formula	symmetry	system	theory	remark	result	experiment
L12 Pt3Ag	Pm-3m	-	GGA-PBEsol	-	enthalpy of formation 0.03 eV per atom	-
HfTi3O8	Cmmm, No. 65	at the lattice parameters of GeTi3O8	GGA-PBEsol	-	theoretical direct gap E_g,dir 2.186 eV	-
GaAl2N3	P3m1	-	GW (G0W0@PBE)	-	theoretical direct gap E_g,dir 4.143 eV	GaAl2N3 (alloy, P63mc): band gap = 4.87 eV (film, optical transmittance and reflectance)
MnNiBi2	P-3m1, No. 164	-	GGA-PBE	-	D(E) averaged from about 0.2 eV below to about 0.2 eV above E_F 0.691 states/eV per atom; spin polarisation in the vicinity of the Fermi level -31.16 %; maximum spin magnetic moment on a single atom 3.670 μ_B	-
InGaP2	P3m1, No. 156	-2% strain applied along the [1-100] axis	PET-MAD-S 1.6 (machine-learned potential)	-	mean atomic volume 22.7 Å^3/atom	-
Ta3Zr2N5	R-3m	-	MACE-MPA-0 (machine-learned potential)	-	bulk modulus 308 GPa	-
Te	C2/m, No. 12	at 2 GPa	GGA-PBEsol	-	longest Te–neighbour distance in the first coordination sphere 3.108 angstrom; relative change in volume ΔV/V_0 -7.713 %	-
SnSb2Te4	-	2D form, under an in-plane biaxial strain of -1.5%	GGA-PBEsol	-	mean distance to the closest neighbouring atom 3.022 angstrom; thickness excluding van der Waals radii 11.17 angstrom; minimum first-shell coordination distance d_min of Sn 3.098 angstrom; longest Sn–neighbour distance in the first coordination sphere 3.098 angstrom	-
Hf3ZrN4	P-1	C2/m order with 42% unlike pairs	PET-OMAD-S (machine-learned potential)	-	mean atomic volume 11.5 Å^3/atom	-
YNbO4	P-4m2, No. 115	-	DFT-LDA	-	enthalpy of formation -3.34 eV per atom	-
Pb5Ge3O8	Cm, No. 8	-	rev-vdW-DF2	-	minimum first-shell coordination distance d_min of Ge 1.896 angstrom; longest Ge–neighbour distance in the first coordination sphere 1.966 angstrom	-
PbSnTe2	P4/mmm, No. 123	+2.4% strain applied along the [001] axis	vdW-DF-cx	-	theoretical band gap 0.15 eV	-
Mo2SeTe3	P3m1	-	PBE+D3(BJ)	-	mean atomic volume 23.0 Å^3/atom	-
Ruddlesden-Popper Sr3Mo2O7	-	(001) in-plane biaxial strain of -1%	PET-OMAD-S (machine-learned potential)	-	mean atomic volume 13.0 Å^3/atom	-
HfZr4N5	C2/m, No. 12	-	DFT-LDA	-	theoretical band gap 0.00 eV	-
Cd3SeTe2	P3m1, No. 156	-	HSE	-	theoretical direct gap E_g,dir 1.059 eV	-
PtNiCu2Al4	Pmmm	-	r²SCAN	doubtful: it includes the strain energy of another functional's geometry	enthalpy of formation -0.55 eV per atom	-
Ni8CO	P4/mmm, No. 123	uniaxial ε_[001] = +3%, ε_⊥ = 0	GGA-PBEsol	-	D(E) averaged from about 0.2 eV below to about 0.2 eV above E_F 1.387 states/eV per atom; spin polarisation in the vicinity of the Fermi level -46.37 %; maximum spin magnetic moment on a single atom 0.672 μ_B; ΔE vs. the undeformed cell 9.889 meV per atom; σ (uniaxial, tension positive) 9.703 GPa	-
InAl2Sb2As	P3m1, No. 156	-	SevenNet-l3i5 (machine-learned potential)	-	C44 16.13 GPa	-
Pb2SnZr3O9	P4/mmm, No. 123	-	GGA-PBE	doubtful	hole effective mass (harmonic mean over directions) 0.488 m_0	-
VSeTe	-	sheet	HSE03	-	net magnetization 0.33 μB/atom	-
MgCdZn6S8	P-42m	-	PBE+D3(BJ)	-	m_e* 0.18 m_0	-
Zr4CN3	Pm-3m, No. 221	-	SCAN	-	mean atomic volume 12.3 Å^3/atom	-
VNbO4	Cmmm, No. 65	(001) in-plane biaxial strain of +0.8%	GGA-PBEsol	-	net magnetization 0.30 μB/atom	-